At the DFT-LDA level, Fe₂CuGe₂ [Pmma] (compare: mixture) shows a volume in the local-density approximation of 12.21 Å³ per atom, a LDA-calculated formation enthalpy ΔHf at 0 K of -0.145 eV atom⁻¹ and a largest magnetic moment on any atom from DFT-LDA of 0.96 μ_B. Experiment gives Fe2CuGe2 (Pmma) a volume of 13.39 Å³/atom (diffraction).
At the DFT-LDA level, Sc₃RhC₄ [C2/m] (compare: mixture) shows a volume in the local-density approximation of 11.03 Å³ per atom and a LDA-calculated formation enthalpy ΔHf at 0 K of -0.617 eV atom⁻¹. Experimentally, it has a volume of 11.55 Å³/atom (diffraction).
According to DFT-LDA, Hf2ZrC2 [R-3m] (compare: mixture) has a volume in the local-density approximation of 14.47 Å³ per atom and a LDA-calculated formation enthalpy ΔHf at 0 K of -0.815 eV atom⁻¹.
According to DFT-LDA, Mg2SiSe4 [Pnma] (compare: mixture) has a volume in the local-density approximation of 22.33 Å³ per atom and a LDA-calculated formation enthalpy ΔHf at 0 K of -0.930 eV atom⁻¹.
According to DFT-LDA, W2C [Pbcn] (compare: mixture) has a volume in the local-density approximation of 12.10 Å³ per atom and a LDA-calculated formation enthalpy ΔHf at 0 K of -0.105 eV atom⁻¹. When W2C (phase not stated) is measured, the formation enthalpy is -6.3 kcal/mol (298 K, combustion calorimetry).
At the DFT-LDA level, Ag₃BiTe₃ [R3̄] (compare: mixture) shows a volume in the local-density approximation of 26.17 Å³ per atom and a LDA-calculated formation enthalpy ΔHf at 0 K of -0.046 eV atom⁻¹.
According to DFT-LDA, YNiSi [Pnma] (compare: structure) has a volume in the local-density approximation of 16.06 Å³ per atom and a LDA-calculated formation enthalpy ΔHf at 0 K of -0.893 eV atom⁻¹.
At the DFT-LDA level, LaPtGe [I41md] (compare: elements) shows a volume in the local-density approximation of 21.91 Å³ per atom and a LDA-calculated formation enthalpy ΔHf at 0 K of -1.091 eV atom⁻¹.
At the DFT-LDA level, delta-hafnium(III) nitride (compare: structure) shows a volume in the local-density approximation of 11.15 Å³ per atom and a LDA-calculated formation enthalpy ΔHf at 0 K of -2.106 eV atom⁻¹. In the lab, it shows a volume of 11.53 Å³/atom (diffraction) and a formation enthalpy of -1.914 eV/atom (NaCl type).
At the DFT-LDA level, SrPt₂ [Fd3̄m] (compare: elements) shows a volume in the local-density approximation of 18.93 Å³ per atom and a LDA-calculated formation enthalpy ΔHf at 0 K of -0.894 eV atom⁻¹.